First-principles data

FeTl$_{2}$BiO$_{6}$ [P1], 120° spiral spin structure by HSE => maximum spin magnetic moment on a single atom 4.003 μ_B, relative energy ΔE (FM start = 0) -9.913 meV per Fe atom
Al$_{2}$Co$_{3}$Mn [P$\bar{3}$m1], uniaxially strained by +1.5% along [0001] by GGA-PBEsol => mean transverse normal strain -0.282 %
Ni$_{2}$CuSn$_{3}$ [R$\bar{3}$c], in the Sn$_{3}$CuAg$_{2}$ lattice by r²SCAN => bulk modulus K 29 GPa
TiSi$_{2}$O$_{6}$ [C2] by rSCAN => hole conductivity effective mass (directional harmonic mean) 2.817 m0
Ga$_{4}$Ca$_{2}$Na [Immm] by GGA-PBEsol => cell volume per atom 23 A^3/atom
Mn$_{2}$PdB [Cmcm] by PET-OMat-S (machine-learned potential) (remark: not the ground state) => bulk modulus K 168 GPa
Pb$_{4}$CaS$_{5}$ [I4/m] by r²SCAN => electron effective mass m* 0.27 m0
Ga$_{2}$U [P6/mmm] by GGA-PBEsol => computed E$_{g}$ 0.0 eV; vs measured: band gap = 0 eV (a metal, no gap)
Rb2SiSb2 [Ibam] by DD-r2SCANH => computed lowest direct bandgap 1.766 eV
KCsGe$_{2}$H$_{6}$ [Pm] by r²SCAN => hole conductivity effective mass (directional harmonic mean) 1.112 m0, G$_{VRH}$ 6.24 GPa, isotropic Young's modulus in the Voigt–Reuss–Hill (VRH) scheme 15.80 GPa, Poisson's ratio (Hill) 0.267, longitudinal wave velocity of the polycrystalline aggregate 2.673 km/s
FeI$_{4}$ [I$\bar{4}$2m] by r2SCAN+rVV10 => magnetic moment 0.8 Bohr magnetons per atom
ScSeCl [Pmmn] by r2SCAN+D3(BJ) => electron effective mass m* 2.00 m0
TiTa$_{2}$Sr$_{3}$O$_{9}$ [P$\bar{3}$m1] by r2SCAN+D3(BJ) => density of states N(E) averaged over approximately E$_{F}$ ± 0.4 eV 0.226 states/eV per atom
AlB2-type HfB$_{2}$ [P6/mmm], uniaxially strained by +1% along [0001] by AM05 (remark: without LO-TO splitting) => maximum zone-center phonon frequency (no LO-TO splitting) 847 cm-1
Al$_{4}$CdSb$_{4}$Se [R3m], uniaxially strained by -2.4% along [11$\bar{2}$0] by r²SCAN => electron effective mass m* 0.15 m0
Sn$_{5}$In$_{3}$ [Pmmm] by MS-PBEl (remark: doubtful: it includes the strain energy of another functional's geometry) => enthalpy of formation 0.0 eV atom⁻¹
AlInMo$_{4}$C$_{2}$ [P$\bar{6}$m2] by GGA-PBEsol => cell volume per atom 14 A^3/atom
SnPbTe$_{2}$ [Pmmm] by GGA-PBEsol => ΔE relative to the Pmm2 configuration 0.037 meV per atom
Cu$_{7}$CdO$_{8}$ [P3m1], -0.5% (0001) biaxial strain by r²SCAN => cell volume per atom 12 A^3/atom
RuTiBa$_{2}$O$_{6}$ [P4/mmm], ordered, space group P4/mmm, 33% unlike pairs by GAM (remark: doubtful: it includes the strain energy of another functional's geometry) => ΔE relative to the Fm$\bar{3}$m configuration 27.27 meV per atom
BiSbTe [P4/nmm] by HSE => density of states N(E) averaged over approximately E$_{F}$ ± 0.2 eV 0.327 states/eV per atom
Lu$_{2}$YAs$_{3}$ [I4/mmm] by GGA-PBEsol => enthalpy of formation -1.5 eV atom⁻¹
Y$_{3}$As$_{2}$Bi [P$\bar{3}$m1], ordered, space group P$\bar{3}$m1, 33% unlike pairs by MS-PBEl => computed E$_{g}$ 0.0 eV
AgAu2AsS4 [Pmn21] by MACE-MPA-0 (machine-learned potential) => bulk modulus K 17 GPa
ZnCaAs [C2/m] by HSE => enthalpy of formation -0.8 eV atom⁻¹
GaRhHf [Pnma] by HSE (remark: doubtful: it includes the strain energy of another functional's geometry) => enthalpy of formation -0.9 eV atom⁻¹
TaSrSbO$_{6}$ [P312] by GGA-PBEsol (remark: without LO-TO splitting) => maximum zone-center phonon frequency (no LO-TO splitting) 719 cm-1
PdMoWV [P4mm], ordered, space group P4mm, 43% unlike pairs by PET-OMat-S (machine-learned potential) => cell volume per atom 15 A^3/atom
C$_{4}$H$_{12}$Br$_{4}$FeAs [F$\bar{4}$3m], at 1 GPa by mBEEF => magnetic moment 0.2 Bohr magnetons per atom
CuIn$_{2}$ [P$\bar{3}$m1] by GGA-PBEsol => cell volume per atom 21 A^3/atom
CuAl2GeO6 [P-3m1] by HSE06+D3(BJ) => magnetic moment 0.1 Bohr magnetons per atom
Heusler AlCo$_{2}$Ti [Fm$\bar{3}$m] by HSE (remark: doubtful) => magnetic moment 0.3 Bohr magnetons per atom; vs measured: net moment = 0.185 μB/atom